Simulation summary

fcc Y (Fm-3m)
functional: MACE-MPA-0 (machine-learned potential)
G_Hill: 21.81 GPa
Young's modulus (Voigt–Reuss–Hill average): 55.78 GPa
C11: 57.32 GPa
C12: 34.31 GPa
C44: 33.43 GPa
experiment: Y (P63/mmc): Young's modulus 64.1 GPa (275 K); Y (hcp, P63/mmc): shear modulus 25.8 GPa

Pt4Ni2Ge2Si (Amm2), -2% biaxial strain in the (001) plane
functional: GGA-PBEsol
average volume per atom: 13.7 Å³/atom

RuNbO4 (Cmmm), on the lattice of VNbO4
functional: revPBE
average DOS within approximately ±0.2 eV of the Fermi level: 0.514 states/eV per atom
spin polarisation in the vicinity of the Fermi level: -36.32 %
largest single-site spin moment (m_max): 0.734 Bohr magnetons

Cu6SnGe (Pmm2)
functional: GGA-PBEsol
average DOS within approximately ±0.2 eV of the Fermi level: 0.257 states/eV per atom

chromium(III) nitride (I4/mmm), +0.5% biaxial strain in the (001) plane
functional: GGA-PBEsol
strain component in the direction normal to (001): -0.140 %

GdCoNi4 (Cmmm)
functional: r2SCAN+rVV10
net spin moment: 1.71 μB per atom

W2S3Se (P-3m1), P-3m1 order with 5% unlike pairs
functional: GFN1-xTB (tight binding)
energy relative to the ordered P3m1 structure: 4.252 meV atom⁻¹

TaWS2Se2 (P3m1), -0.5% biaxial strain in the (0001) plane
functional: PBE+D3(BJ)
average volume per atom: 19.2 Å³/atom

WSnSi (Cm)
functional: GGA-PBEsol
calculated energy gap: 0.00 eV

wurtzite cadmium(II) selenide
functional: LDA
average volume per atom: 27.6 Å³/atom
experiment: volume 28.05 Å³/atom (diffraction)

HgZnSSe (P3m1), +1.6% biaxial strain in the (0001) plane
functional: r²SCAN
energy relative to the unstrained structure: 3.756 meV atom⁻¹
avg. in-plane stress (+ = tension): 1.520 GPa

Ge4SSe3 (Pm)
functional: rSCAN
calculated energy gap: 0.96 eV
experiment: GeS0.25Se0.75 (alloy, Pnma): band gap 1.27 eV (nanostructure, diffuse reflectance)

Ga2AlP3 (C222), +3% biaxial strain in the (010) plane, other dimensions held
functional: GGA-PBE
reciprocal of the direction-averaged inverse hole effective mass: 0.228 mₑ
energy relative to the unstrained structure: 19.04 meV atom⁻¹
avg. in-plane stress (+ = tension): 4.715 GPa

rock-salt lithium bromide
functional: GGA-PBE
remark: without LO-TO splitting
top zone-centre optical mode: 143 cm^-1
experiment: LiBr (Fm-3m): highest zone-centre phonon 170 cm⁻¹ (film, far-infrared transmission)

WMoO6, freestanding sheet, -2% biaxial strain in its plane
functional: HSE06
calculated energy gap: 2.18 eV

MgZn4O5 (P63mc)
functional: GGA-PBEsol
electron effective mass: 0.18 mₑ

Ge4SiC3 (Pmm2)
functional: GGA-PBE
average volume per atom: 14.8 Å³/atom

InGaBi2 (P-4m2)
functional: MACE-MPA-0 (machine-learned potential)
heat of formation: 0.02 eV per atom

Li2Fe3TeO8 (P63mc)
functional: GGA-PBE
calculated energy gap: 0.00 eV

KV2MoO8 (C2/m)
functional: r²SCAN
net spin moment: 0.00 μB per atom

Ni2Cu3 (R-3m)
functional: GGA-PBE
net spin moment: 0.14 μB per atom

Cd2Zn3S4Se (R3m), -1.2% biaxial strain in the (0001) plane
functional: GGA-PBEsol
calculated energy gap: 0.66 eV

ZnHg5Te6 (P31m)
functional: PET-OMAD-S (machine-learned potential)
lowest zone-centre optic mode frequency (negative when imaginary): 18.97 cm^-1

Co3Al5 (Pm)
functional: GGA-PBEsol
average DOS within approximately ±0.2 eV of the Fermi level: 0.641 states/eV per atom